DFT results

ordered In2Se0.5S2.5 (space group Cm) by HSE06+D3(BJ) => calculated band gap 1.65 eV
MgRh2In (space group P4/mmm) by PBEsol => calculated band gap 0.00 eV
In2Ga2AsSb3 (space group Pmm2), (100) plane strained biaxially by +2%, remaining dimensions unchanged by r2SCAN => calculated band gap 0.00 eV
chalcopyrite ZnSnAs2, (001) in-plane biaxial strain of -1% by evGW@r2SCAN => calculated band gap 0.69 eV [experiment: unstrained ZnSnAs2 (I-42d): band gap 0.7 eV (polycrystal, thermal gap from Arrhenius slope of high-temperature conductivity)]
monoclinic ZrMo2O8 (space group C2/c), [100] axis strained uniaxially by -1% by HISS => calculated band gap 5.06 eV
SeS2 (space group C2) by EV93 => calculated band gap 1.81 eV
SrMg2TeO6 (space group R-3) by QSGW => calculated band gap 6.96 eV
ordered Sn0.6Si0.4 (space group Imm2), [010] axis strained uniaxially by +0.5% by rMS-RPBEl => calculated band gap 0.00 eV
L-Mg2NF, (110) in-plane biaxial strain of +1% by HSE06@PBE => calculated band gap 3.42 eV
Y2ZrP3 (space group I4/mmm) by rev-vdW-DF2 => calculated band gap 0.00 eV
VPO5 (space group P4/nmm) by evGW0@r2SCAN => calculated band gap 4.17 eV
Ru3Ir (space group Pmm2) by HSE06 => calculated band gap 0.00 eV
CaMg2Sb2 (space group P-3m1) by GW (G0W0 from PBE) => calculated band gap 1.43 eV
Ta3In (space group P4/mmm), (100) in-plane biaxial strain of -1.2% by PBEsol => calculated band gap 0.00 eV
Nb5Mo3 (space group P4/mmm) by HSE12s => calculated band gap 0.00 eV
Nb2S3O (space group Pm) by r2SCAN => calculated band gap 0.00 eV
BeAg2SnTe4 (space group I-42m), [100]–[001] shear strain: +1.5% by MS-B86bl => calculated band gap 0.00 eV
Rh4NiAu (space group P4/mmm) by HISS => calculated band gap 0.00 eV
MgTaGe (space group P4/nmm) by HSE06 => calculated band gap 0.00 eV
LaInGaAl2 (space group Cmcm) by HSE12s => calculated band gap 0.00 eV
ordered Mg0.5Hg0.5Te (space group Pmn2_1), 3 GPa by DD-PBE0 => calculated band gap 1.50 eV
In3Se2S2 (space group C2/m) by HSE06 => calculated band gap 0.00 eV
ZnSiPSb (space group Cc), -0.75% biaxial strain in the (001) plane by HSE06 => calculated band gap 1.52 eV
LuTaS4 (space group C2/c), [001] axis strained uniaxially by +1.5% by HSE06 => calculated band gap 1.25 eV